| Formula | Symmetry | System | Theory | Remark | Volume [Å³/atom] | experimental value |
|---|---|---|---|---|---|---|
| GeBi₂Sb₂Te₇ | P3m1 | - | rVV10 | - | 33.9 | - |
| La₂CoHfO₆ | Fm3̄m | - | CHGNet 0.3.0 (machine-learned potential) | not the ground state | 13.2 | - |
| GaP | - | - | DFT (LDA) | - | 19.7 | volume = 20.24 Å³/atom (diffraction) |
| Mo₂Co | Fm3̄m | under an applied pressure of 2.5 GPa | DFT-PBE | not the ground state | 15.5 | - |